When triclinic C6H14N4O4Te2 [P-1] (pressurized to 2 GPa) is calculated with r2SCAN+D3(BJ), the volume per atom is 9.9 Å³/atom.
When orthorhombic CrNi5 [Cmmm] is calculated with LDA (remark: doubtful), the volume per atom is 10.1 Å³/atom.
We ran r2SCAN on tetragonal CuFe2Rh5 [I4/mmm] and found that its volume per atom is 13.3 Å³/atom.
When tetragonal Br5ClCrCs2 [I4mm] ((001) biaxial strain, ε = +2.4%) is calculated with PBEsol, the volume per atom is 31.9 Å³/atom.
We ran r2SCAN on tetragonal FeSc2Si2 [P4/mbm] (remark: doubtful) and found that its volume per atom is 16.4 Å³/atom.
When tetragonal AuIr3Y4 [P4/mmm] ([100] axis strained uniaxially by +3%) is calculated with PBEsol, the volume per atom is 20.2 Å³/atom.
We ran r2SCAN+D3(BJ) on C12H10Cl2HgN2O4 [P-1] (at 0.5 GPa) and found that its volume per atom is 10.7 Å³/atom. Experiment gives C12H10Cl2HgN2O4 (P-1) at ambient pressure a volume of 11.63 Å³/atom (298 K, diffraction).
When Mn [P63/mmc] (at 15 GPa) is calculated with r2SCAN, the volume per atom is 10.0 Å³/atom. In the lab, Mn (I-43m) at ambient pressure shows a volume of 12.21 Å³/atom (298 K, diffraction).
We ran HISS on tetragonal Pd6SbTe2 [I4mm] and found that its volume per atom is 18.9 Å³/atom.
We ran EAM (force field) on hexagonal CoFe2Pt [P-6m2] and found that its volume per atom is 12.0 Å³/atom.
When rhombohedral HfO14Y4Zr3 [R-3m] is calculated with PBEsol, the volume per atom is 12.9 Å³/atom.
When rhombohedral Cl2GeLa2 [R-3m] ((0001) biaxial strain, ε = +2.4%) is calculated with r2SCAN+D3(BJ), the volume per atom is 31.3 Å³/atom.
When orthorhombic CS2 (carbon disulfide) [Cmce] (pressurized to 2 GPa) is calculated with rVV10, the volume per atom is 21.5 Å³/atom.
When trigonal B2C8HgN8 [P-3m1] is calculated with rev-vdW-DF2, the volume per atom is 16.5 Å³/atom.
When rhombohedral As2Ga5N2P [R3m] is calculated with PET-MAD-S 1.6 (machine-learned potential), the volume per atom is 17.4 Å³/atom.
When orthorhombic Au2CdGeTe4 [Amm2] is calculated with r2SCAN, the volume per atom is 31.8 Å³/atom.
When cubic Cs2H6Si [Fm-3m] ([001] axis strained uniaxially by +1%) is calculated with MS2, the volume per atom is 17.0 Å³/atom.
We ran PET-OMat-S (machine-learned potential) on cubic Ba2IrO6Sc [Fm-3m] and found that its volume per atom is 13.9 Å³/atom.
We ran r2SCAN on CuAu-type NiPt ((100) biaxial strain, ε = -1.2%) and found that its volume per atom is 13.0 Å³/atom.
We ran PET-OMat-S (machine-learned potential) on monoclinic PbPd8Sn3 [Pm] ([100] axis strained uniaxially by -2%) and found that its volume per atom is 17.5 Å³/atom.
We ran BEEF-vdW on cubic CrCu3 [Pm-3m] (remark: not the ground state) and found that its volume per atom is 13.4 Å³/atom.
When monoclinic As2BaO6 [C2/c] is calculated with r2SCAN, the volume per atom is 14.2 Å³/atom.
We ran PBEsol on tetragonal CoCr8 [I4/mmm] ((001) biaxial strain, ε = +3%) and found that its volume per atom is 11.5 Å³/atom.
When orthorhombic AuLaOS [Cmme] is calculated with PBEsol, the volume per atom is 18.8 Å³/atom.
When NaCl-type mercury sulfide is calculated with rev-vdW-DF2, the volume per atom is 21.1 Å³/atom. Measurements on HgS (F-43m) find a volume of 25.05 Å³/atom (diffraction).
When trigonal S2SeTeW2 [P3m1] is calculated with MACE-MPA-0+D3(BJ) (machine-learned potential), the volume per atom is 20.2 Å³/atom.
We ran HSE06 on ThCr2Si2-type As2BaPd2 [I4/mmm] (pressurized to 3 GPa) and found that its volume per atom is 20.2 Å³/atom.
We ran LDA on orthorhombic PdTa3 [Cmmm] (pressurized to 8 GPa) and found that its volume per atom is 15.8 Å³/atom.
We ran PBEsol on Li2Ga2SiS6 [Cc] and found that its volume per atom is 20.2 Å³/atom.
We ran r2SCAN on cubic Co2Ta [Fd-3m] ((001) biaxial strain, ε = -0.75%) (remark: doubtful) and found that its volume per atom is 12.7 Å³/atom. As measured, unstrained Co2Ta (Fd-3m) has a volume of 12.59 Å³/atom (diffraction).
We ran MACE-MPA-0+D3(BJ) (machine-learned potential) on triclinic C7H8O2Te [P-1] (pressurized to 4 GPa) and found that its volume per atom is 9.4 Å³/atom.
When FeGa12 [Im-3] is calculated with PBEsol, the volume per atom is 15.9 Å³/atom.